DFT results

Calculations on KRbAsOF5 [Imm2] with r²SCAN+D4 yield a calculated E_g of 4.21 eV. With rVV10, we obtain for SnPtS2Se2 [C2/m] (-1.6% uniaxial strain along [001]) (remark: without LO-TO splitting) a highest Γ-point phonon frequency of 303 cm⁻¹. Calculations on Sr₂SnTe₃Se [Ama2] with HSE06 (remark: without LO-TO splitting) yield a highest Γ-point phonon frequency of 213 cm⁻¹. Calculations on Nb5W [C2/m] with PBEsol yield an average DOS within approximately ±0.2 eV of the Fermi level of 1.208 states/eV per atom, a G_H of 35.35 GPa, an isotropic Young's modulus in the Voigt–Reuss–Hill (VRH) scheme of 100.1 GPa, a Poisson's ratio (Hill) of 0.416, a polycrystalline longitudinal sound velocity of 4.855 km/s and a S-wave velocity of the polycrystalline material of 1.838 km/s. Calculations on Rh₇In [Fm-3m] with HSE06 yield an average DOS within approximately ±0.2 eV of the Fermi level of 0.801 states/eV per atom. Calculations on MoRu₅Al₄ [P4/mmm] with revTPSS yield an atomic volume of 13.5 Å^3/atom. With r²SCAN, we obtain for VWNbC3 [Imm2] a formation energy of -0.36 eV per atom. With BLYP, we obtain for LiNbIrIn [F-43m] a directional harmonic mean hole mass ⟨1/m_h*⟩⁻¹ of 0.251 m_0, a G_H of 58.10 GPa, an isotropic Young's modulus in the Voigt–Reuss–Hill (VRH) scheme of 153.7 GPa, a second-order elastic constant C11 of 194.6 GPa and a second-order elastic constant C12 of 119.0 GPa. Calculations on Rb2PdO2 [Cmc21] with HSE06 yield an electron effective mass of 1.69 m_0. With vdW-DF3-opt2, we obtain for TiZrSnSe6 [R3] an atomic volume of 24.5 Å^3/atom. With r²SCAN, we obtain for Li₃In [Fm-3m] (3 GPa) an average DOS within approximately ±0.2 eV of the Fermi level of 0.354 states/eV per atom and an average Fermi velocity of 9.335 10⁵ m/s. Calculations on SnF₂ [C2/m] with evGW@r²SCAN yield a calculated min. direct gap of 4.409 eV. Calculations on TiNi2Pt2 [C2/m] with SevenNet-l3i5 (machine-learned potential) yield a bulk modulus of 213 GPa. Calculations on 1T-NbSe₂ (4 GPa) with GFN1-xTB (tight binding) yield an atomic volume of 16.4 Å^3/atom. Experiment gives NbSe2 (P-6m2) at ambient pressure a volume of 21.56 Å³/atom (diffraction). With r²SCAN+D3(BJ)+SOC, we obtain for NbVN₂ [Pmc2₁] an atomic volume of 9.6 Å^3/atom. Calculations on ZrTa₂Nb₃ [P4/mmm] with optB86b-vdW yield a formation energy of 0.03 eV per atom. Calculations on ZrMo2Se8 [P-3m1] with rVV10 yield a lowest zone-center optical phonon frequency (negative if imaginary) of -31.38 cm⁻¹. Calculations on Ba2Ir2CoRhB4 [C222] with SCAN+rVV10 yield an atomic volume of 16.7 Å^3/atom. With r²SCAN+D3(BJ), we obtain for Ga₃BN₄ [P-43m] a formation energy of -0.62 eV per atom. With GW (G₀W₀@HSE06), we obtain for Cs₂KI₃ [P-3m1] a calculated min. direct gap of 6.340 eV. Calculations on BaSrZnSi [R3m] (lattice fixed to that of BaSrZnAl) with HSE06 yield a calculated E_g of 0.00 eV. With PBEsol, we obtain for CsSbTe₂ [R-3m] a G_H of 15.58 GPa, an isotropic Young's modulus in the Voigt–Reuss–Hill (VRH) scheme of 39.46 GPa, a second-order elastic constant C11 of 48.09 GPa, a second-order elastic constant C12 of 12.27 GPa and a second-order elastic constant C13 of 20.43 GPa. Calculations on BaAg₂HfSe₃S [P1] with PBEsol yield a G_H of 13.08 GPa, an isotropic Young's modulus in the Voigt–Reuss–Hill (VRH) scheme of 35.05 GPa, a maximum phonon frequency at Γ (simulation cell) of 353.0 cm⁻¹, a Poisson's ratio (Hill) of 0.340, a polycrystalline longitudinal sound velocity of 2.925 km/s and a S-wave velocity of the polycrystalline material of 1.440 km/s. With r²SCAN+D4, we obtain for Al₂SSe₂ [Imm2] (remark: doubtful: it includes the strain energy of another functional's geometry) a formation energy of -1.09 eV per atom. With PBEsol, we obtain for Pb₂CuZnO₄ [P4/mmm] a formation energy of -0.87 eV per atom. With HSE06, we obtain for ScCo₂Zr [Fm-3m] a lowest zone-center optical phonon frequency (negative if imaginary) of 179.4 cm⁻¹. With HLE16, we obtain for Na₂Ga₂OSe₃ [C2] a calculated E_g of 2.61 eV. Calculations on Tl₂SiSe₃ [P-1] with PBEsol yield a lowest zone-center optical phonon frequency (negative if imaginary) of 24.00 cm⁻¹. With PET-OMat-S (machine-learned potential), we obtain for Co₇In [Fm-3m] (remark: without LO-TO splitting) a highest Γ-point phonon frequency of 296 cm⁻¹. Calculations on AgGaP2S6 [C2] with r²SCAN+D3(BJ) yield a ⟨d_NN⟩ for S of 2.032 angstrom. With HSE06+D3(BJ), we obtain for Th3S3H3IBr2 [Cm] (remark: without LO-TO splitting) a highest Γ-point phonon frequency of 1226 cm⁻¹. With r²SCAN, we obtain for Lu₂InBiO₆ [R3] a static ε_r of 21.6.